DFT (PBEsol) gives trigonal barium strontium tin oxide (Ba3SrSn2O6) in P-3m1 a volume per atom of 19.5 Å^3/atom.
PET-OMat-S (machine-learned potential) predicts that monoclinic Al3As3Ga5P5 in Pm has a volume per atom of 22.3 Å^3/atom.
DFT (r2SCAN) predicts that tetragonal Mg5Se4Te in I4/m has a volume per atom of 21.6 Å^3/atom.
DFT (r2SCAN) predicts that tetragonal Ta-Rh-Co compound TaRhCo2 in P4/mmm (-2% (100) biaxial strain) has a volume per atom of 12.4 Å^3/atom.
When Si2Ti (Fddd) is measured, the volume is 14.14 Å³/atom (diffraction). DFT (r2SCAN) predicts that C54 Si2Ti has a volume per atom of 14.0 Å^3/atom.
DFT (r2SCAN) gives rhombohedral Al2Ga3N4P in R3m (uniaxially strained by +1.2% along [0001]) a volume per atom of 12.6 Å^3/atom.
In the lab, TiPd (Pm-3m) shows a volume of 16.08 Å³/atom (diffraction). DFT (r2SCAN) predicts that tetragonal Ti-Pd compound TiPd in P4/nmm has a volume per atom of 15.8 Å^3/atom.
When GeO2 (P42/mnm) is measured, the volume is 9.23 Å³/atom (diffraction). hybrid DFT (HSE06) predicts that tetragonal GeO2 in I41/amd has a volume per atom of 10.3 Å^3/atom.
hybrid DFT (HSE06) gives monoclinic Ta-W-Ni compound Ta2W3Ni in C2 (at 8 GPa) a volume per atom of 15.5 Å^3/atom.
MEAM (force field) predicts that monoclinic Mn-Fe-Co compound Mn3Fe4Co in P2/m (at 20 GPa) has a volume per atom of 10.7 Å^3/atom.
In experiments on NiSi2 (Fm-3m), the volume is 13.17 Å³/atom (diffraction). DFT-LDA predicts that NiSi2 in Fm-3m has a volume per atom of 12.8 Å^3/atom.
hybrid DFT (HSE06) predicts that tetragonal OSr2Te in P4/nmm has a volume per atom of 27.3 Å^3/atom.